First-principles data

In experiments on unstrained Cu3SbS4 (famatinite, I-42m), the band gap is 0.74 eV (298 K). Calculations on famatinite Cu3SbS4 in I-42m (+2.25% shear strain between [110] and [001]) with r2SCAN yield a calculated bandgap of 0.00 eV. With GW (G0W0 from PBE), we obtain for YScGaN₃ in P3m1 (-2.25% biaxial strain parallel to (0001)) a calculated bandgap of 1.40 eV. In experiments on GaAs (ZnS type, F-43m) at ambient pressure, the band gap is 1.35 eV (298 K). With WC, we obtain for zinc blende GaAs in F-43m (P = 2 GPa) a calculated bandgap of 0.54 eV. Calculations on NiSi2 in Fm-3m (-1.5% uniaxial strain along [001]) with PBE yield a calculated bandgap of 0.00 eV. Measurements on HgS (hexagonal, P3121) find a band gap of 2.0 eV (300 K). Calculations on wurtzite HgS with PBE0 yield a calculated bandgap of 0.82 eV. Calculations on GeSiC₂ in P-6m2 with HSE06 yield a calculated bandgap of 2.09 eV. Calculations on CuAu-ordered AlGaAs2 in P-4m2 with HSE06 yield a calculated bandgap of 1.75 eV. As measured, ZnCu (Pm-3m) has a band gap of 0 eV (metallic, no gap). With PBEsol, we obtain for B2 ZnCu a calculated bandgap of 0.00 eV. With PBEsol, we obtain for YHf₂B₆ in R-3m a calculated bandgap of 0.00 eV. With r2SCAN, we obtain for Rh₂CuAl in P4/mmm (at the lattice parameters of Pt₂CuAl) a calculated bandgap of 0.00 eV. Measurements on Zr3Al (Pm-3m) at ambient pressure find a band gap of 0 eV (a metal, no gap). With PBE+SOC, we obtain for Zr3Al in Pm-3m (at 2 GPa) a calculated bandgap of 0.00 eV. When unstrained SnS2 (hexagonal, P-3m1) is measured, the band gap is 2.3 eV. With GW (G0W0 from PBEsol), we obtain for 2H-SnS2 in P-3m1 (-3% biaxial strain in the (0001) plane) a calculated bandgap of 2.03 eV. As measured, unstrained ZnTiO3 (R-3) has a band gap of 3.1 eV. Calculations on ZnTiO₃ in R-3 (at the lattice parameters of CdTiO₃) with PBEsol yield a calculated bandgap of 3.00 eV. With HSE06+D3(BJ), we obtain for InAl₃As₄ in R3m a calculated bandgap of 1.73 eV. Calculations on GaAl2Sb3 in P3m1 with HSE06@PBE yield a calculated bandgap of 1.13 eV. With HSE06@PBE, we obtain for MgSO4 in I-4 a calculated bandgap of 7.45 eV. With LDA, we obtain for ZnAl2O4 spinel in Fd-3m (+0.8% uniaxial strain along [001]) a calculated bandgap of 4.16 eV. With PBEsol, we obtain for NbWC in P4/nmm a calculated bandgap of 0.00 eV. In the lab, unstrained ZnSe (F-43m) shows a band gap of 2.8 eV (0 K). With GW (G0W0 from PBE), we obtain for zinc blende ZnSe (-2% biaxial strain parallel to (001)) a calculated bandgap of 2.40 eV. With HSE06@PBE, we obtain for NaSrSb in P-62m (at the lattice parameters of NaSrAs) a calculated bandgap of 1.53 eV. Calculations on InGa₂N₃ in I-4m2 with PBE0@PBE yield a calculated bandgap of 2.41 eV. Measurements on BP (F-43m) find a band gap of 2.0 eV (adamantine, 300 K). Calculations on zinc blende BP with HSE06 yield a calculated bandgap of 2.04 eV. With GW (G0W0 from PBE), we obtain for half-Heusler YNiSb (P = 3 GPa) a calculated bandgap of 0.90 eV. Calculations on K₂PtBr₄ in P4/mmm ((001) biaxial strain, ε_∥ = +2%, ε_⊥ = 0) with HSE06@PBE yield a calculated bandgap of 2.77 eV. With LDA, we obtain for PdCuSn₂ in P-3m1 a calculated bandgap of 0.00 eV. With SCAN, we obtain for HfWTiC in P-6m2 a calculated bandgap of 0.00 eV. Measurements on SiC (F-43m) find a band gap of 2.3 eV (β (cubic, 3C)). With HSE06, we obtain for 3C-SiC in F-43m a calculated bandgap of 2.25 eV. With HSE06@PBE, we obtain for tetragonal SrC₂ a calculated bandgap of 2.91 eV. In experiments on ZnAl2Se4 (I-4), the band gap is 3.52 eV (13 K, optical energy gap). With HSE06@PBE, we obtain for ZnAl₂Se₄ in I-4 a calculated bandgap of 3.22 eV. With LDA, we obtain for TiCuIrAl in F-43m a calculated bandgap of 0.00 eV. With AM05, we obtain for CsK₂P in Fm-3m a calculated bandgap of 1.16 eV. With HSE06@PBE, we obtain for Cd₂PbS₃ in I-4m2 (at the lattice parameters of Cd₂HgS₃) a calculated bandgap of 1.82 eV.